Within r2SCAN+rVV10, Sr3ZnON2 (space group P4/mmm) is found to have an atomic volume of 18.2 A^3/atom. Within r²SCAN, orthorhombic Ca4(CN2)N2 (space group Pnma) is found to have an atomic volume of 15.6 A^3/atom. triclinic Be8Cd8Sn16AsP31 (space group P1) was studied in r2SCANh, where its atomic volume equals 22.5 A^3/atom. Within r2SCAN+rVV10, orthorhombic Tl5Nb2S4Cl9 (space group Immm) is found to have an atomic volume of 25.6 A^3/atom. wurtzite-derived Mg2PN3 was studied in HSE, where its atomic volume equals 10.8 A^3/atom. In the lab, it shows a volume of 10.87 Å³/atom (diffraction). tetragonal BaNb7O9 (space group P4/mmm) was studied in GGA-PBEsol, where its atomic volume equals 12.7 A^3/atom. In the lab, it shows a volume of 12.86 Å³/atom (diffraction). Within HSE06+D3, NaBiGeTe3 (space group P3m1) is found to have an atomic volume of 28.7 A^3/atom. rhombohedral BiGeTe3 (space group R-3) was studied in r²SCAN, where its atomic volume equals 35.6 A^3/atom. Within r²SCAN, nickeline (NiAs) is found to have an atomic volume of 14.1 A^3/atom. In the lab, it shows a volume of 14.07 Å³/atom (diffraction). Within r²SCAN, TaRe2B (space group Cmcm) is found to have an atomic volume of 13.1 A^3/atom. LaPd6Sb4 (space group P-6m2) was studied in r²SCAN, where its atomic volume equals 19.8 A^3/atom. Within r²SCAN, tetragonal Hf2ZrN4 (space group I-42d) is found to have an atomic volume of 10.9 A^3/atom. Within HSE, orthorhombic Zn3MoN4 (space group Pmm2) is found to have an atomic volume of 12.6 A^3/atom. In experiments on Zn3MoN4 (Pmn21), the volume is 12.33 Å³/atom (295 K, diffraction). Within r²SCAN, cubic W26Ge (space group Im-3m) (NM calculation) is found to have an atomic volume of 15.9 A^3/atom. rhombohedral CaTi(BO3)2 (space group R-3) was studied in HSE, where its atomic volume equals 10.5 A^3/atom. orthorhombic Ba2SnTe3 (space group Pnma) was studied in r2SCAN+rVV10, where its atomic volume equals 39.3 A^3/atom.